AgInGa5 in P4/mmm, -1.2% biaxial strain in the (110) plane; HSEsol+SOC; calculated band gap E_g 0.00 eV
hexagonal Ge6 Nb1 Ni6 in P6/mmm; MACE-MPA-0 (machine-learned potential); bulk modulus B_0 156 GPa
monoclinic manganese(II) oxide (MnO) in Cm, P = 6 GPa; r2SCAN; net magnetic moment μ 0.00 μB per atom
tetragonal Ge1 O4 Ti1 in I-4; HSE06 (remark: doubtful: two programs disagree under PBEsol); mean NN distance 1.742 Å; cell length a 5.635 Å
rhombohedral Mn2 Ni1 Pd1 Sb2 in R3m; MACE-MPA-0 (machine-learned potential); wavenumber of the lowest-lying optical phonon at the Brillouin zone centre (negative if imaginary) 68.96 cm-1
trigonal Co1 Cu2 Ni3 in P-3m1; EAM (force field); mean atomic volume 11.2 Å^3/atom
trigonal Ni2 Pd1 Sn2 in P3m1, +1% biaxial strain parallel to (0001); r2SCAN; mean atomic volume 16.5 Å^3/atom
hexagonal Ba1 Co2 Ge1 in P6_3/mmc, P = 3 GPa; LDA; calculated band gap E_g 0.00 eV
anti-CdI2-type dititanium oxide; CHGNet 0.3.0 (machine-learned potential); mean atomic volume 12.5 Å^3/atom
tetragonal Ni4 O4 S1 Te3 in I4mm, opposite spins on successive (110) layers; PBEsol; mass per unit volume 6.056 g/cm3; mean NN distance 2.085 Å
C12H10Se2 in P21/c; HSE06+D3; calculated band gap E_g 2.94 eV
tetragonal Co1 Fe1 Si1 V1 in P4_222; PBEsol; ΔE_f -0.44 eV/atom
BaFe4O7 in P63/m; rigid-ion Morse (force field) (remark: not the ground state); mean atomic volume 13.0 Å^3/atom; vs observed: volume 13.27 Å³/atom (diffraction)
rhombohedral Co1 Ni1 Si2 W2 in R-3m; vdW-DF-C09; density of states N(E) averaged over approximately E_F ± 0.2 eV 0.738 states/eV per atom
Ta2FeIr2CoAl2 in P-4m2; HSE06 (remark: doubtful); mean atomic volume 14.5 Å^3/atom
LaFeSi in P4/nmm, +1.5% biaxial strain in the (100) plane; SevenNet-0 (machine-learned potential); mean atomic volume 20.4 Å^3/atom
triclinic Au1 F5 Mg1 in P-1; PBEsol; total (electronic + ionic) dielectric constant 5.0
tetragonal Ba1 Pb3 Pd1 in I4mm; HSE06; calculated band gap E_g 0.00 eV
orthorhombic Nb15 V1 in Cmmm, [001]–[100] shear strain: +4.5%; PET-OMat-S (machine-learned potential); energy relative to the unstrained structure 0.459 meV atom⁻¹; τ 0.357 GPa
tetragonal copper iron sulfide (CuFeS2) in I-4, +1.5% [001] uniaxial strain; optB88-vdW; calculated band gap E_g 0.00 eV; vs observed: unstrained CuFeS2 (I-42d): band gap 0.53 eV
CuYS2 in P-4m2; vdW-DF2; wavenumber of the lowest-lying optical phonon at the Brillouin zone centre (negative if imaginary) 47.71 cm-1
trigonal Ga8 Hf1 Mn3 in P3m1; r2SCAN; net magnetic moment μ 0.93 μB per atom
rhombohedral As1 Ga6 P5 in R3; PBEsol; mean atomic volume 20.5 Å^3/atom
orthorhombic Ga1 In1 Nb2 Pd4 in Pmmm, [001]–[100] shear strain: +2.25%; GAM; density of states N(E) averaged over approximately E_F ± 0.2 eV 0.728 states/eV per atom; energy relative to the unstrained structure 2.995 meV atom⁻¹; τ 2.549 GPa